First-principles data

Ga$_5$In$_3$Sb$_8$ (P3m1, #156); MACE-MPA-0 (machine-learned potential); volume per atom: 32.1 Å^3/atom
CsSrBi (P4/nmm, #129); PBE0+SOC; calculated energy band gap: 1.54 eV
Cd5S2SeTe2 (C2/m); WC (remark: doubtful: it includes the strain energy of another functional's geometry); formation enthalpy: -0.43 eV atom⁻¹
ZrNbWPd (Immm, #71), -1% uniaxial strain along [010]; HSEsol; density of states within about 0.2 eV of the Fermi energy: 0.559 states/eV per atom; strain energy E$_s$: 0.960 meV atom⁻¹; longitudinal stress in uniaxial tension (+) or compression (−): -1.794 GPa
AuCd-type MoPt, +2.4% shear strain between [010] and [001]; PBEsol; minimum optical phonon frequency ω$_{min}$ at the Γ point (imaginary modes negative): 95.47 1/cm
TaNi6Cd (P4/mmm); PET-OMat-S (machine-learned potential); minimum optical phonon frequency ω$_{min}$ at the Γ point (imaginary modes negative): 102.4 1/cm
Ti3C2 (P-3m1); r2SCAN+SOC; formation enthalpy: -0.90 eV atom⁻¹
HfV4Mo3 (P4/mmm); r2SCAN; density of states within about 0.2 eV of the Fermi energy: 1.166 states/eV per atom
Cu$_3$Sn (P6$_3$/mmc, #194), +3% biaxial strain in the (11-20) plane, other dimensions held; HSE06; density of states within about 0.2 eV of the Fermi energy: 0.196 states/eV per atom; strain energy E$_s$: 17.17 meV atom⁻¹; average of the two in-plane principal stresses (tension taken as positive): 6.039 GPa
Zr2As (I4/mmm), +1% uniaxial strain along [001]; HSE06; volume per atom: 19.6 Å^3/atom
Ti$_2$V$_3$Mn (R$\bar{3}$m, #166); HSE12; volume per atom: 13.9 Å^3/atom
Bi$_2$Sb$_2$S$_3$Se$_3$ (R3m, #160); r2SCAN+D3(BJ); volume per atom: 26.6 Å^3/atom
AuPd$_2$In$_3$ (P4/mmm, #123); HSE06; formation enthalpy: -0.53 eV atom⁻¹
NaBaNb$_2$O$_6$ (P4/mmm, #123); LDA; formation enthalpy: -3.00 eV atom⁻¹
MgHgZn$_2$Te$_4$ (P3m1, #156), -2% biaxial strain in the (0001) plane; PBEsol; calculated minimum direct energy gap: 0.435 eV
HfMo$_5$Ga$_2$ (P$\bar{4}$m2, #115), on the lattice of HfCr5Ga2; r2SCAN (remark: doubtful); density of states within about 0.2 eV of the Fermi energy: 0.461 states/eV per atom
RbCrTeS (Cm, #8); HSE06; calculated energy band gap: 1.40 eV
MgCd$_4$S$_5$ (R3m, #160), -2.4% biaxial strain in the (11-20) plane; HSE06; calculated minimum direct energy gap: 2.342 eV; strain energy E$_s$: 8.204 meV atom⁻¹; average of the two in-plane principal stresses (tension taken as positive): -2.175 GPa
Zr5Zn (P-62m); OFR2; density of states within about 0.2 eV of the Fermi energy: 0.936 states/eV per atom
LiVCoAl (F-43m), +2.4% biaxial strain in the (001) plane, other dimensions held; PET-OMat-S (machine-learned potential) (remark: without LO-TO splitting); top zone-centre optical mode: 485 1/cm
HfTiGe$_2$O$_8$ (I$\bar{4}$, #82); r2SCAN; ε$_∞$ (isotropic average): 5.166; n$_∞$ (orientational average): 2.273; n$_e$ − n$_o$: -0.092
Y$_4$O$_4$I$_3$Br (Cm, #8); rVV10; volume per atom: 25.4 Å^3/atom
Ca$_2$ZnH$_3$O$_3$F$_3$ (Cm, #8); r2SCAN; theoretical density: 2.832 g/cm^3; average nearest-neighbour interatomic distance: 1.474 angstrom; a: 5.958 angstrom; unit-cell parameter b: 10.25 angstrom; lattice constant c: 5.268 angstrom; β (conventional cell): 112.5 °
zinc-blende GaSb, +6.75% shear strain between [110] and [001]; MACE-MPA-0 (machine-learned potential) (remark: without LO-TO splitting); top zone-centre optical mode: 203 1/cm [lab value: unstrained GaSb (zinc blende, F-43m): highest zone-centre phonon = 225.6 cm⁻¹ (Raman scattering)]